| Formula | Space group | System | Theory | Remark | Result | experimental value |
|---|---|---|---|---|---|---|
| WMo2ReSe8 | Pm, no. 6 | freestanding sheet, 1 layer thick | rVV10 | - | enthalpy of formation -0.31 eV/atom | - |
| (110)-oriented Mg4ZnIn5 surface | P4/mmm, no. 123 | film thickness 6.7 Å | r2SCAN+SOC | doubtful: it includes the strain energy of another functional's geometry | E_surf 0.63 J/m^2 | - |
| BeTe | F-43m | - | HSE06 | - | theoretical width of the largest electronic gap close to EF 2.788 eV; theoretical electronic gap between occupied and empty levels 2.788 eV | band gap = 2.8 eV (zinc blende, 300 K, indirect, optical reflection) |
| MgBiO3 | R-3 | (11-20) surface, 5.6 Å film | r²SCAN | - | E_surf 0.56 J/m^2 | - |
| Pd3Ag7 | P-1, no. 2 | - | r2SCAN+SOC | - | electronic DOS in a window of about ±0.4 eV centered on the Fermi energy 0.278 states/eV per atom | - |
| Ba2Mg4GaSn3 | P-4m2, no. 115 | neutral Mg vacancy defect (site 3 of 3), 30-atom cell, μi = μi(pure element) | r2SCAN+SOC | doubtful: it includes the strain energy of another functional's geometry | formation enthalpy 1.03 eV | - |
| (100)-oriented SrMnGe surface | P4/nmm, no. 129 | film thickness 4.0 Å | GGA-PBEsol | - | E_surf 1.10 J/m^2 | - |
| Sc9Bi3C2N | P-3m1, no. 164 | - | GGA-PBEsol | - | electronic DOS in a window of about ±0.4 eV centered on the Fermi energy 0.728 states/eV per atom; G_Hill 70.00 GPa; E_VRH 171.3 GPa; highest zone-center phonon frequency of the computed cell 499.5 cm⁻¹; formation energy referenced to the Pm-3m phases of Sc3BiN and Sc3BiC 0.032 meV atom⁻¹; VRH Poisson's ratio 0.224 | - |
| Y3Sc3C2 | C2, no. 5 | - | r2SCAN+SOC | - | electronic DOS in a window of about ±0.4 eV centered on the Fermi energy 0.968 states/eV per atom; formation energy referenced to the Immm phases of Y3C and Sc3C 33.26 meV atom⁻¹ | - |
| Si2Se | - | S-for-Se substitution in a sheet, 1 out of 16 | GGA-PBEsol | - | work function φ 4.70 eV | - |
| Ba2Sr6Au | Fm-3m, no. 225 | - | PET-OMat-S (machine-learned potential) | - | G_Hill 5.88 GPa; E_VRH 15.19 GPa; second-order elastic constant C11 18.53 GPa; second-order elastic constant C12 8.98 GPa; second-order elastic constant C44 6.75 GPa; VRH Poisson's ratio 0.292 | - |
| (001)-oriented Cr6Rh5Pt surface | Immm, no. 71 | film thickness 5.6 Å | r²SCAN | - | magnetic moment per atom 1.67 μ_B/atom | - |
| LaTiGe3 | P63/mmc, no. 194 | neutral B interstitial, 30-atom simulation cell | mBEEF | - | electronic DOS in a window of about ±0.4 eV centered on the Fermi energy 0.387 states/eV per atom | - |
| SrPtO3 | Cmcm, no. 63 | neutral Pt vacancy defect, 30-atom simulation cell | GGA-PBEsol | doubtful: the moment doesn't fit the electron count, so bands are partly filled on this k-mesh | total magnetic moment per cell 1.759 μ_B; maximum site-projected spin moment 0.216 μ_B | - |
| B8 AlAs | - | Co-for-Al substitution, 1 out of 18 | HSE06 | - | electronic DOS in a window of about ±0.4 eV centered on the Fermi energy 0.135 states/eV per atom | - |
| (010)-oriented Ag2HgSiS3Te surface | Cm, no. 8 | film thickness 4.0 Å | HSEsol | - | E_vac − E_CBM 3.58 eV | - |
| (100)-oriented MgPt5Al2 surface | I4/mmm, no. 139 | film thickness 10.0 Å | r2SCAN+D3(BJ)-ATM | - | work function φ 4.76 eV | - |
| (100)-oriented ZrTi2Nb6 surface | C2/m, no. 12 | film thickness 9.6 Å | HSE12s+SOC | - | theoretical energy gap 0.00 eV | - |
| HgSe | Pmn21 | - | r²SCAN | doubtful: it includes the strain energy of another functional's geometry | enthalpy of formation -0.17 eV/atom | HgSe (α, F-43m): formation enthalpy = -58 kJ/mol (298 K, average of high-temperature measurements, third law vapour pressure) |
| Hf2Ti2SnS10 | - | freestanding sheet | r2SCAN+rVV10 | - | valence band maximum below the vacuum level 6.62 eV | - |
| (111)-oriented UGe3 surface | Pm-3m, no. 221 | film thickness 9.6 Å | HSE06 | - | theoretical energy gap 0.00 eV | bulk UGe3 (Pm-3m): band gap = 0 eV (a metal, no gap) |
| Ti5C3P2 | R-3m, no. 166 | O-for-C substitution (site 1 of 2), 1 out of 12 | GGA-PBEsol | - | substitutional energy -3.62 eV | - |
| KMoPO5Cl | P4/nmm, no. 129 | - | HISS | - | magnetic moment per atom 0.11 μ_B/atom | - |
| VZnPt7 | Imm2 | - | MACE-MPA-0 (machine-learned potential) | - | aggregate shear-wave velocity VS 2.015 km s⁻¹; elastic Debye temperature θD 273.1 K | - |
| MgY3O | R-3m | Ca substituting for Mg, 1 in 7 | r²SCAN | - | length of lattice vector a 6.878 Å; c 8.418 Å; mean distance between the dopant and its 12 nearest neighbours 3.490 Å; relative change in volume per atom 1.712 % | - |
| Li2MgTiO4 | I-4m2, no. 119 | - | SOGGA | doubtful | reciprocal of the direction-averaged inverse hole effective mass 1.451 m_0 | - |
| Mg8Cd8S4AsTe11 | C2, no. 5 | - | r2SCANh | - | theoretical width of the largest electronic gap close to EF 1.263 eV; theoretical electronic gap between occupied and empty levels 0.833 eV; maximum site-projected spin moment 0.322 μ_B | - |
| PtCu3 | Pm-3m, no. 221 | Pb-for-Cu substitution, 1 out of 24 | r2SCAN+SOC | doubtful: it includes the strain energy of another functional's geometry | substitutional energy 0.75 eV | - |
| RbSnCl3 | P21/m, no. 11 | - | GGA-PBEsol | without LO-TO splitting | maximum zone-center phonon frequency (no LO-TO splitting) 272 cm⁻¹ | - |
| SnPt3S8 | - | freestanding sheet | r²SCAN | - | E_vac − E_CBM 4.77 eV | - |
| MgSc2CSn | P2/m, no. 10 | Zn-for-Mg substitution, 1 out of 6 | r²SCAN | - | length of lattice vector a 4.320 Å; unit-cell edge length b 4.556 Å; c 4.555 Å; mean distance between the dopant and its 2 nearest neighbours 2.063 Å; relative change in volume per atom -0.825 % | - |
| W5Ge4Si6 | I4mm, no. 107 | Mo-for-W substitution (next to 4 Ge and 6 Si), 20% Mo-doped | MVS | - | electronic DOS in a window of about ±0.4 eV centered on the Fermi energy 0.128 states/eV per atom | - |